r2SCAN run on AlZnPt2 (space group #225), (221) surface finished: workfunction = 4.8 eV
r²SCAN+rVV10 run on Sn6CoEr2 (space group #65) finished: bulk modulus B_0 = 75 GPa
r2SCAN run on Nb4In3CuBi8O28 (space group #1), (010) surface (remark: may be polar) finished: surface energy σ = 0.9 J m-2
the study of doping limits (r²SCAN, against HSE06's band edges) run on MgGa2SiN4 (space group Pmn21) finished: p-type doping limit above the VBM = 1.66 eV, n-type doping limit below the conduction band minimum = 0.658 eV
r2SCAN run on YInO3 (space group P63cm) finished: elastic shear modulus = 64 GPa, Young's modulus = 170 GPa
HSE06 run on double perovskite MgLa2GeO6 finished: static relative permittivity = 27
PBE0 run on Sr3Mg8MnP8O32 (space group #147) (remark: the magnetic order is undecided) finished: magnetic moment = 0.1 Bohr magnetons per atom
r2SCAN run on CuNaO2 (space group #12) finished: atomic volume = 11 Å^3/atom; vs observed: volume 11.44 Å³/atom (diffraction)
r²SCAN+rVV10 run on VSe5 (space group Cmcm), (010) surface finished: surface energy σ = 0.1 J m-2
r2SCAN run on cubic NiSrO3, (110) surface finished: surface energy σ = 0.9 J m-2
r2SCAN run on MnSb2O6 (space group P-31m) finished: heat of formation = -1.6 eV/atom
r²SCAN+rVV10 run on NaRbTe5 (space group #8) finished: calculated density = 4.86 g/cm^3, energy above the lowest-energy combination of other phases = 56 meV atom⁻¹, energy of cohesion = 2.60 eV/atom